orthorhombic MgO6PbSc2 in Imm2 was studied in SevenNet-l3i5+D3(BJ) (machine-learned potential) (remark: without LO-TO splitting), where its highest-frequency Γ mode without LO–TO splitting equals 659 cm⁻¹.
Within r²SCAN, trigonal AlGaIn4N6 in P3m1 (remark: without LO-TO splitting) is found to have a highest-frequency Γ mode without LO–TO splitting of 768 cm⁻¹.
zinc-blende boron phosphide in F-43m was studied in PET-MAD-S 1.6 (machine-learned potential) (remark: without LO-TO splitting), where its highest-frequency Γ mode without LO–TO splitting equals 803 cm⁻¹. In experiments on it, the highest zone-centre phonon is 794 cm⁻¹ (zinc blende, 300 K, Raman scattering).
orthorhombic BiCu6In in Pmm2 was studied in PET-OMat-S (machine-learned potential) (remark: without LO-TO splitting), where its highest-frequency Γ mode without LO–TO splitting equals 211 cm⁻¹.
trigonal ordered In0.5Sc0.5N in P3m1 was studied in PBEsol (remark: without LO-TO splitting), where its highest-frequency Γ mode without LO–TO splitting equals 561 cm⁻¹.
matlockite-type SrFCl in P4/nmm was studied in PBEsol (remark: without LO-TO splitting), where its highest-frequency Γ mode without LO–TO splitting equals 309 cm⁻¹.
RhCu2Al6 in C2/m was studied in PET-OMat-S (machine-learned potential) (remark: without LO-TO splitting), where its highest-frequency Γ mode without LO–TO splitting equals 389 cm⁻¹.
cubic Ag2InMg in Fm-3m was studied in PBEsol (remark: without LO-TO splitting), where its highest-frequency Γ mode without LO–TO splitting equals 214 cm⁻¹.
trigonal GaN2Y in P3m1 (+2.4% biaxial strain in (0001), no Poisson relaxation) was studied in PBEsol (remark: without LO-TO splitting), where its highest-frequency Γ mode without LO–TO splitting equals 597 cm⁻¹.
Within PBE+D3(BJ), hexagonal SSeW in P-6m2 ((0001)-plane biaxial strain: -3%) (remark: without LO-TO splitting) is found to have a highest-frequency Γ mode without LO–TO splitting of 438 cm⁻¹. Experiment gives SSeW (P3m1) a highest zone-centre phonon of 422 cm⁻¹ (film, 1 layer, 10 K, Raman).
Within LDA, CsCl-type CaTl in Pm-3m (remark: without LO-TO splitting) is found to have a highest-frequency Γ mode without LO–TO splitting of 139 cm⁻¹.
Within GFN1-xTB (tight binding), PbSi5C6 in P3m1 (remark: without LO-TO splitting) is found to have a highest-frequency Γ mode without LO–TO splitting of 881 cm⁻¹.